r2SCAN+U run on rhombohedral LaMnO3 finished: wavelength (dip in reflectance) = 570 nm, reflectance (dip in reflectance) = 2 %
DFT (r2SCAN) run on Sr2Pt3AgAs4 (space group P-4m2) finished: permittivity at 633 nm (ε1) = -5.3, permittivity at 633 nm (ε2) = 8.8
DFT (r2SCAN) run on Sc5TiAl4 (space group P4/mmm) finished: energy of formation = -0.37 eV per atom
DFT (r2SCAN) run on LaMn9Si4 (space group I4/mcm) finished: electrons per atom (filled shells, La 5d) = 2.4, band centre from the Fermi level (filled shells, La 5d) = -2.59 eV, electrons per atom (filled shells, La 4f) = 0.2, band centre from the Fermi level (filled shells, La 4f) = -1.82 eV, electrons per atom (filled shells, Mn 3d) = 5.8, band centre from the Fermi level (filled shells, Mn 3d) = -2.67 eV
DFT (r2SCAN) run on Y2Cu2Ge3 (space group Cmcm) (remark: metallic, and in good metals electrons carry most of the heat) finished: bulk over shear modulus = 1.50, longitudinal sound speed = 5.31 km/s, transverse sound speed = 3.15 km/s, mean sound speed = 3.49 km/s, Debye temperature = 396 K, minimum lattice thermal conductivity = 0.94 W/(m K)
DFT (r2SCAN) run on BaSO4 (space group Pnma) finished: bulk modulus = 59 GPa [expt.: bulk modulus 58.5 GPa (barite-type orthorhombic, powder, high-pressure x-ray diffraction)]
DFT (r2SCAN) run on Na2SrPbF6 (space group R3) finished: volume = 15.6 Å³ per atom
r2SCAN+rVV10 run on Rb3Pb2CeSe6 (space group C2/m) finished: nearest neighbours (Ce–Se) = 2.87 Å, nearest neighbours (Pb–Se) = 3.02 Å, nearest neighbours (Rb–Se) = 3.39 Å
DFT (r2SCAN) run on BaLaCuSi3 (space group Fmmm) finished: mean Bader basin volume (Ba) = 25.5 Å³, mean Bader basin volume (La) = 24.4 Å³, mean Bader basin volume (Cu) = 18.8 Å³, mean Bader basin volume (Si) = 23.7 Å³
DFT (r2SCAN) run on Mg3CuAu4 (space group P4/mmm) finished: electrons per atom (filled shells, Cu 3d) = 9.8, band centre from the Fermi level (filled shells, Cu 3d) = -2.49 eV, electrons per atom (filled shells, Au 5d) = 9.8, band centre from the Fermi level (filled shells, Au 5d) = -5.03 eV
DFT (r2SCAN) run on LaAuIn (space group P-62m) finished: electrons per atom (filled shells, La 5d) = 2.2, band centre from the Fermi level (filled shells, La 5d) = -2.43 eV, electrons per atom (filled shells, La 4f) = 0.2, band centre from the Fermi level (filled shells, La 4f) = -1.88 eV, electrons per atom (filled shells, Au 5d) = 9.5, band centre from the Fermi level (filled shells, Au 5d) = -5.08 eV
DFT (r2SCAN) run on Hf3CSb (space group Cmcm) finished: absorption of a small sphere in water (400 to 700 nm) = 16 μm²/μm³, absorption of a small sphere in water (700 to 1350 nm) = 5.6 μm²/μm³
DFT (r2SCAN) run on Ta2Co3Ir3 (space group Pmmm), 193Ir Mössbauer spectrum finished: mean isomer shift against Ir metal = 1.08 mm/s
DFT (r2SCAN) run on CaFeIrP2 (space group I-4m2) finished: net moment = 0.00 μB per atom
DFT (r2SCAN) run on AcBeAlO4 (space group I-4) finished: electron mass (in the ab plane) = 0.43 m_e, electron mass (along c) = 0.41 m_e
DFT (r2SCAN) run on La2Ir5Ge3 (space group Ibam) finished: colour CIELAB (L*) = 76, colour CIELAB (a*) = 2, colour CIELAB (b*) = 5, colour CIELAB (C*) = 5
hybrid DFT (HSE06) run on LiGd2RhO6 (space group P21/c) finished: calculated band gap = 1.15 eV
hybrid DFT (HSE06) run on Rb3AuCl2 (space group I4/mmm) finished: calculated least direct gap = 3.38 eV, calculated band gap with spin-orbit coupling = 3.31 eV, calculated least direct gap with spin-orbit coupling = 3.31 eV
DFT (r2SCAN) run on HfTi2Zn9 (space group R-3m) finished: states at the Fermi level = 0.37 per eV per atom
DFT (r2SCAN) run on Sr2Ni2In (space group Cmmm) finished: mean Bader charge (Sr) = 1.26 e, mean Bader charge (Ni) = -0.82 e, mean Bader charge (In) = -0.87 e
DFT (r2SCAN) run on Ta4GeP (space group P4/mcc) finished: quadrupole coupling size (Ge) = 56.3 MHz, highest NQR line (Ge) = 9.38 MHz, field gradient Vzz (P) = 6.42 ×10²¹ V/m², field gradient's asymmetry (P) = 0.00
DFT (r2SCAN) run on Co7Ge3 (space group C2/m) finished: elastic constant (C46) = -19.0 GPa
DFT (r2SCAN) run on CsCmO3 (space group Pm-3m) finished: nearest neighbours (Cm–O) = 2.19 Å, nearest neighbours (Cs–O) = 3.10 Å
r2SCAN+U run on Ba2Tb2Co4O11 (space group P2) finished: interband ε2 (3 eV) = 4.2, interband ε2 (5 eV) = 1.8
r2SCAN+rVV10 run on Ga2GeBr8 (space group C2/m) finished: mean Bader charge (Ga) = 1.40 e, mean Bader charge (Ge) = 1.01 e, mean Bader charge (Br) = -0.48 e
DFT (r2SCAN) run on La3FeInS7 (space group P63) finished: net moment = 0.00 μB per atom
DFT (r2SCAN) run on Mg4Ir2In5 (space group P2/m) finished: resistivity times mean free path along worst axis = 19.0 ×10⁻¹⁶ Ω m²
DFT (r2SCAN) run on MnCoSn (space group Pmmn) finished: states at Fermi level with spin-orbit coupling = 0.37 per eV per atom
r2SCAN+rVV10 run on C4H8Br2CuN2O4 (space group C2/c) finished: mean Bader basin volume (N) = 9.0 Å³, mean Bader basin volume (H) = 3.3 Å³, mean Bader basin volume (Cu) = 11.3 Å³, mean Bader basin volume (C) = 10.4 Å³, mean Bader basin volume (O) = 15.7 Å³, mean Bader basin volume (Br) = 35.6 Å³
DFT (r2SCAN) run on Na3Mn3CrS8 (space group R-3m) finished: net moment = 0.93 μB per atom
r2SCAN shifted to the HSE06 gap run on Na2Sc2NpS6 (space group C2/m) finished: refractive index at 589 nm (perpendicular to the ab plane) = 2.18, refractive index at 589 nm (along a) = 2.44, refractive index at 589 nm (along b) = 2.44
DFT (r2SCAN) run on Ag8Zn (space group I4/mmm) finished: field gradient Vzz (Zn) = -0.03 ×10²¹ V/m²